formula  symmetry  system  theory  remark  result  experimental value
NaAgCl6  P-1  neutral Li interstitial, 32-atom cell  DFT (LDA)  -  net μ$_{spin}$ per cell 0.934 μ_B; maximum local spin moment 0.188 μ_B  -
tetragonal AlCo$_{8}$(101) surface  I4/mmm  9.4 Å thin film  DFT (r2SCAN)  -  mean nearest-neighbour distance 2.388 angstrom; height difference between the highest and lowest nuclei in the film 8.262 angstrom; minimum nearest-neighbour distance 2.343 angstrom  -
pyroxene ZnCaGe$_{2}$O$_{6}$(001) surface  -  7.9 Å thin film  DFT (LDA)  doubtful: it includes the strain energy of another functional's geometry  surface energy per unit area 1.05 J/m2  -
tetragonal NiK$_{2}$Cl$_{4}$(001) surface  I4/mmm  15.0 Å thin film  PBEsol+SOC  -  calculated VBM–CBM gap 0.00 eV  -
tetragonal CuCsC$_{2}$  P4$_{2}$/mmc  -  DFT (r2SCAN)  -  unit-cell edge length a 4.906 angstrom; c 9.301 angstrom  a = 4.941 Å (X-ray powder diffraction)
trigonal Ta$_{5}$HfN$_{6}$  P-3m1  N-site C (C$_\text{N}$) (site 3 of 3), on 1 of 24 sublattice sites  DFT (r2SCAN)  -  unit-cell edge length a 2.937 angstrom; c 17.62 angstrom; doped-site bond distance d$_{avg}$, averaged over the 6 nearest neighbours 2.234 angstrom; ΔV$_{atom}$/V$_{atom}$ 0.340 %  -
rhombohedral Ir$_{2}$RuY$_{4}$  R-3m  -  PET-OMAD-S (machine-learned potential)  -  B$_{0}$ 102 GPa  -
D022 niobium trialuminide  -  Bi-on-Al substitution (site 1 of 2), 1/27 substitution  DFT (r2SCAN)  -  average DOS within approximately ±0.4 eV of the Fermi level 0.230 states/eV per atom  -
rhombohedral Al$_{4}$InN$_{2}$P$_{3}$(11-20) surface  R3m  3.6 Å thin film  SG4  -  ionisation energy 5.42 eV  -
Ta3NbW4  Pmmm  Ti substituting for Nb, 1 in 4  DFT (r2SCAN)  -  unit-cell edge length a 3.223 angstrom; b-axis length 4.556 angstrom; c 9.121 angstrom; doped-site bond distance d$_{avg}$, averaged over the 8 nearest neighbours 2.790 angstrom; ΔV$_{atom}$/V$_{atom}$ -0.284 %  -
monoclinic VNiO$_{4}$(001) surface  C2/m  12.0 Å thin film  hybrid DFT (HSE06)  doubtful: it includes the strain energy of another functional's geometry  surface energy per unit area 0.24 J/m2  -
GaTi$_{2}$C MAX phase  -  Ti-site W (W$_\text{Ti}$), on 1 of 16 sublattice sites  hybrid DFT (HSE06)  -  ΔE$_{sub}$ 0.99 eV  -
monoclinic Sc$_{3}$Te$_{2}$S$_{2}$(110) surface  C2/m  10.7 Å thin film  hybrid DFT (HSE06)  -  calculated VBM–CBM gap 0.00 eV  -
Y5Bi4Se  I4/m  neutral Y vacancy (next to 5 Bi and 1 Se), 30-atom cell  WC  -  average DOS within approximately ±0.4 eV of the Fermi level 0.234 states/eV per atom  -
Ca2ZnGa6  C2/m  (110) surface, 10.1 Å film  WC  doubtful: it includes the strain energy of another functional's geometry  surface energy per unit area 0.99 J/m2  -
tetragonal BiAgCs$_{2}$I$_{4}$Br$_{2}$  I4/mmm  -  DFT (PBEsol)  doubtful: the cell and its end members may not have kept one structure  energy of mixing ΔE$_{mix}$ (reference states: Cs$_{2}$AgBiBr$_{6}$ and Cs$_{2}$AgBiI$_{6}$, both in space group Fm-3m) 4.648 meV per atom  -
BaSrPt4GeSb3  I212121  -  DFT (r2SCAN)  doubtful: the cell and its end members may not have kept one structure  energy of mixing ΔE$_{mix}$ (reference states: Ba$_{2}$Pt$_{4}$GeSb$_{3}$ and Sr$_{2}$Pt$_{4}$GeSb$_{3}$, both in space group P-4m2) 0.596 meV per atom  -
cubic AlCuIrZr(110) surface  F-43m  4.4 Å thin film  hybrid DFT (HSE06)  -  average DOS within approximately ±0.2 eV of the Fermi level 0.657 states/eV per atom  -
MgRh2Al  P4/mmm  Cd substituting for Mg, 1 in 8  r²SCAN+SOC  -  average DOS within approximately ±0.4 eV of the Fermi level 0.298 states/eV per atom  -
rhombohedral RuScSr$_{2}$O$_{6}$  R-3  neutral Ru-on-Sr antisite defect (Ru$_\text{Sr}$), periodic cell with 30 atoms  DFT (r2SCAN)  not the ground state  maximum local spin moment 1.702 μ_B  -
tetragonal SnCd$_{4}$Se$_{5}$  I4/mmm  -  r²SCAN+rVV10  -  ΔE$_{f}$ -0.61 eV per atom  -
MgHgF2  R-3m  -  r²SCAN+SOC  -  average DOS within approximately ±0.4 eV of the Fermi level 0.068 states/eV per atom  -
NiAs-type magnesium telluride  P6$_{3}$/mmc  -  TM  -  calculated maximum gap around the Fermi energy 0.997 eV; calculated HOMO-LUMO energy gap ΔE$_{HL}$ 0.997 eV  MgTe (phase not stated): band gap = 3.6 eV
orthorhombic ordered In$_{0.25}$Ga$_{0.25}$Al$_{0.5}$P  Amm2  In-site Ti (Ti$_\text{In}$), on 1 of 4 sublattice sites  PET-OMat-S (machine-learned potential)  -  ΔE$_{sub}$ -0.27 eV  -